Computed values

| Formula | Symmetry | System | Theory | Remark | Calculated VBM–CBM gap [eV] | observed |
|---|---|---|---|---|---|---|
| KRuS3 | R-3m | - | HSE06 | - | 0.0 | - |
| alpha-N | #205 | Pa-3 symmetry before optimization | LDA | - | 6.6 | N2 (Pa-3): optical gap 8.5 eV (film, 6 K, VUV absorption) |
| Li$_4$Tl$_2$Al$_2$Se$_3$S$_5$ | #1 | - | ωB97X | - | 7.2 | - |
| Cd$_2$TiO$_4$ | #95 | - | EV93 | - | 2.3 | - |
| BaNi4InO7 | F-43m | spins parallel | PBEsol | - | 0.0 | - |
| Ba4Pd2Au | R-3m | on the lattice of Ca4Pd2Au | vdW-DF-C09 | - | 0.0 | - |
| Zn$_5$Cu | #123 | lattice fixed to that of Ag$_5$Cu | HSE06 | - | 0.0 | - |
| In$_2$Al$_4$As$_3$P$_3$ | #156 | biaxially strained by -1.5% in the (0001) plane | revPBE0 | - | 2.1 | - |
| MgAs$_2$ | #64 | - | HSE06 | - | 0.5 | - |
| Zn$_6$Hg$_2$S$_6$TeSe | #44 | - | AM05 | - | 0.8 | - |
| chalcopyrite MgSiAs$_2$ | - | biaxially strained by -1.5% in the (100) plane | PBEsol | - | 1.0 | unstrained MgSiAs2 (I-42d): band gap 1.83 eV |
| KMnVF6 | P312 | -2% biaxial strain in the (0001) plane | PBEsol+DMFT | - | 3.0 | - |
| Ni$_8$PdAu$_3$ | #187 | - | PBEsol | - | 0.0 | - |
| C$_5$H$_5$NO$_3$S | #14 | pressure: 2 GPa | DD-RSH-CAM | - | 5.9 | - |
| Bi$_2$SSe$_2$ | #12 | pressure: 0.5 GPa | r2SCAN+rVV10 | - | 1.2 | - |
| Ga$_2$Al$_4$N$_3$P$_3$ | #8 | biaxially strained by +2% in the (100) plane | HSEsol | - | 1.1 | - |
| WAl$_8$ | #139 | - | HSE06 | - | 0.0 | - |
| C$_3$H$_{12}$InN | #160 | - | HSE06+D3 | - | 6.0 | - |
| Co2N | Pnnm | - | MGGAC | - | 0.0 | - |
| MgGa$_2$O$_4$ | #160 | - | HSE06 | - | 4.3 | - |
| YAlO3 | Pnma | +1% biaxial strain in the (100) plane | DD-PBE0 | - | 7.9 | - |
| UBi$_2$ | #129 | - | HSE06 | not the ground state | 0.0 | band gap 0 eV (a metal, no gap) |
| C$_{14}$H$_{22}$CuN$_4$ | #2 | pressure: 1 GPa | HSE06+D3(BJ) | doubtful: the cell isn't fully relaxed | 3.2 | - |
| RbLiZnS$_2$ | #119 | - | PBEsol0 | - | 4.4 | - |